First-principles data

LaYO2F2 (space group P4mm) by DFT (r2SCAN) (remark: doubtful: the cell and its end members may not have kept one structure) -> energy of mixing ΔE_mix (reference states: YOF and LaOF, both in space group P4/nmm) 28.17 meV per atom
MoWPt8 (space group P4/m) by LAK -> ΔHf -0.26 eV atom⁻¹
Sr2CdS3 (space group Immm) by TM -> ΔHf -1.68 eV atom⁻¹
Cs2NaAsBr2Cl4 (space group I4/mmm) by WC (remark: doubtful: the cell and its end members may not have kept one structure) -> energy of mixing ΔE_mix (reference states: Cs2NaAsBr6 and Cs2NaAsCl6, both in space group Fm-3m) 6.081 meV per atom
CrGa2Te4 (space group P-3m1) by LDA+U -> magnetic moment 0.55 μB/atom
Zr4CN3 (space group P-3m1) by r²SCAN+SOC -> volume 12.3 Å³ per atom
NbCuNi6 (space group Cmmm), at 2 gigapascals by BEEF-vdW -> DOS within ~0.2 eV of EF 1.097 states/eV per atom
CsCl-type RhIn (space group Pm-3m), (110) plane strained biaxially by -1.6% by SCAN -> volume 16.0 Å³ per atom; vs observed: unstrained RhIn (Pm-3m): volume = 16.32 Å³/atom (diffraction)
V5Mg (space group Cmmm), lattice parameters set to V5Al values by r²SCAN+D3(BJ)-ATM -> calculated band gap Eg 0.00 eV
lithium zinc iodide (space group Cmmm) by PET-OMAD-S+D3(BJ) (machine-learned potential) -> G_Hill 17.56 GPa, modulus of elasticity (Hill average) 42.54 GPa, Poisson's ratio (Voigt–Reuss–Hill average) 0.211, polycrystalline longitudinal elastic wave velocity vl 2.998 km/s, speed of sound (shear waves, polycrystal) 1.814 km/s, Debye temperature ΘD from the average sound velocity 201.3 K
WTiN (space group C2/m) by DFT (PBEsol) -> ΔHf -0.83 eV atom⁻¹
LiYAg2P2 (space group P-3m1) by hybrid DFT (HSE06) -> volume 17.5 Å³ per atom
Rh2CuSi (space group Fm-3m) by DFT (r2SCAN) -> DOS within ~0.2 eV of EF 0.356 states/eV per atom, average vF 5.637 10⁵ m/s
Zr2VFe3 (space group R-3m), at 4 gigapascals by optB88-vdW+SOC (remark: doubtful) -> magnetic moment 0.44 μB/atom
TaCu3 (space group Pm-3m), lattice parameters set to TaCo3 values by DFT (r2SCAN) -> mean nearest-neighbour (NN) spacing 2.546 Å, mean Cu-site bond distance (CN = 12) 2.546 Å
Sc2Au3Ag (space group P4mm) by DFT-LDA -> DOS within ~0.2 eV of EF 0.342 states/eV per atom
V2TaSn (space group Cmcm), -2.25% biaxial strain in the (001) plane by DFT (r2SCAN) (remark: without LO-TO splitting) -> maximum zone-center phonon frequency (no LO-TO splitting) 315 cm^-1
ordered KTlSe1.5S0.5 (space group Fmm2) by PET-OMAD-S (machine-learned potential) -> compression modulus 22 GPa
TiNb5Sb2 (space group P-4m2) by DFT (PBEsol) -> ΔHf -0.35 eV atom⁻¹
NiPdGaAl (space group F-43m) by DFT (r2SCAN) -> resistivity ρ at 300 K 11.1 micro-ohm cm
ZrVNbN3 (space group P3m1) by optB88-vdW -> DOS within ~0.2 eV of EF 0.626 states/eV per atom
SnFCl (space group P4/nmm) by hybrid DFT (HSE06) -> calculated smallest direct gap 3.961 eV
SrMg5Bi4 (space group P-3m1) by r²SCAN+rVV10 -> orientationally averaged effective hole mass (harmonic average) 0.106 mₑ
ordered Rb0.5Li0.5F (space group Cmcm) by DFT (PBEsol) -> Debye temperature ΘD from the average sound velocity 321.6 K
NbPtIn (space group F-43m) by PBEsol+DMFT -> largest local d moment surviving at long times in the paramagnet 0.000 μB, largest equal-time local magnetic moment of any d shell 1.756 μB
TaAuCu (space group P-6m2) by EAM (force field) -> volume 16.1 Å³ per atom
Mg3ZnO4 (space group Pmmm), at 4 GPa by hybrid DFT (HSE06) -> calculated band gap Eg 4.97 eV
Sr2Bi2O7 (space group Imma), (010) plane strained biaxially by -1% by MACE-MPA-0 (machine-learned potential) -> lowest Γ-point phonon frequency excluding acoustic modes (imaginary reported as negative) 52.45 cm^-1
ZrAgZn4 (space group F-43m) by DFT (PBEsol) (remark: without LO-TO splitting) -> maximum zone-center phonon frequency (no LO-TO splitting) 289 cm^-1
copper aluminum diselenide (space group P4_2/m) by r²SCAN+D4 -> calculated band gap Eg 2.60 eV; vs observed: CuAlSe2 (phase not stated): band gap = 2.72 eV (78 K, direct, A transition, absorption)
Pt2CuAl (space group I4/mmm) by hybrid DFT (HSE06) -> lowest Γ-point phonon frequency excluding acoustic modes (imaginary reported as negative) 100.4 cm^-1
PoAlGaS4 (space group I-4) by PET-MAD-S 1.6 (machine-learned potential) -> volume 24.5 Å³ per atom